Computed values

Q: What does MS-B86bl give for O3SrTi (space group R3c)?
A: The volume is 12.3 Å³ per atom.
When O3SrTi (Pm-3m) is measured, the volume is 11.91 Å³/atom (diffraction).

Q: What does r²SCAN give for As2Cs5Rb (space group P3m1) (remark: without LO-TO splitting)?
A: The highest zone-center phonon is 95 cm⁻¹.